First-principles data

compound & space group & system & experimental value & functional & volume per atom [A^3/atom] \\
\hline
Fe2Ge & P-62m & - & - & r2SCAN & 12.5 \\
LuNbGe & P4/nmm & - & - & r²SCAN+rVV10 & 19.9 \\
YW15C16 & Fmm2 & - & - & r2SCAN & 10.7 \\
YPtIn5 & P4/mmm & - & - & r2SCAN & 23.3 \\
tetragonal AgCu$_2$SbTe$_4$ & No. 121 & - & - & r2SCAN & 29.6 \\
rhombohedral Ba$_{24}$Nb$_{15}$SbO$_{64}$ & No. 160 & - & - & r2SCAN & 17.4 \\
monoclinic MnIn$_{15}$Sb$_8$P$_8$ & No. 5 & - & - & r²SCANh & 29.5 \\
orthorhombic SrAu$_2$ & No. 74 & - & volume = 24.15 Å³/atom (diffraction) & r²SCAN+rVV10 & 24.1 \\
monoclinic TbSb$_3$Se$_6$ & No. 11 & - & - & r²SCAN+rVV10 & 27.7 \\
tetragonal Ag$_4$SnSe$_5$ & No. 87 & - & - & r2SCAN & 21.8 \\
orthorhombic LaPtO$_3$ & No. 57 & - & - & r2SCAN & 15.0 \\
NaS$_4$Sc$_3$ & No. 166 & - & - & r2SCAN & 18.8 \\
orthorhombic SrSi$_6$N$_8$ & No. 44 & - & volume = 11.64 Å³/atom (diffraction) & r2SCAN & 11.7 \\
triclinic Y$_{24}$Al$_7$ReO$_{48}$ & No. 1 & - & - & r2SCAN & 13.2 \\
orthorhombic CdGaSbTe & No. 31 & - & - & r²SCAN+rVV10 & 31.3 \\
tetragonal Nb$_5$Te$_2$ & No. 139 & - & - & r²SCAN+rVV10 & 21.2 \\
orthorhombic SiSe & No. 62 & - & - & vdW-DF3-opt2 & 21.3 \\
monoclinic Ti$_2$TaC$_2$ & No. 12 & - & - & r2SCAN & 12.2 \\
orthorhombic In$_2$SbTe$_3$ & No. 71 & - & - & r²SCAN+rVV10 & 30.5 \\
hexagonal BaGaGe & No. 194 & - & - & r²SCAN+rVV10 & 27.4 \\
kingstonite (Rh3S4) & C2/m & - & - & r2SCAN & 16.0 \\
trigonal Zr$_2$CoCuSn$_2$ & No. 156 & - & - & r2SCAN & 18.7 \\
MnP-type NiSi & No. 62 & - & volume = 12.15 Å³/atom (diffraction) & r2SCAN & 11.9 \\
MnAl3 & I4/mmm & no spin & - & r2SCAN & 13.5 \\
orthorhombic Ag$_2$SiTe$_3$ & No. 44 & - & - & r²SCAN+rVV10 & 30.0 \\
hexagonal Hf$_2$SnB & No. 194 & - & - & r2SCAN & 18.6 \\
MgZnS2 & P-4m2 & - & - & r²SCANh & 21.1 \\
tetragonal BiSnSe$_2$F & No. 129 & - & - & r²SCAN+rVV10 & 24.0 \\
CdGeO$_3$ ilmenite & No. 148 & - & CdGeO3 (C2/c): volume = 13.41 Å³/atom (diffraction) & r²SCAN+rVV10 & 11.2 \\
monoclinic La$_3$Ni$_4$Ga$_2$ & No. 12 & - & volume = 19.89 Å³/atom (diffraction) & r²SCAN+rVV10 & 19.3 \\
PrBi2AuO4 & P4/mmm & - & - & r²SCAN+rVV10 & 17.4 \\
monoclinic N$_3$SeS$_4$Cl$_5$ & No. 14 & - & volume = 23.00 Å³/atom (diffraction) & r²SCAN+rVV10 & 22.4 \\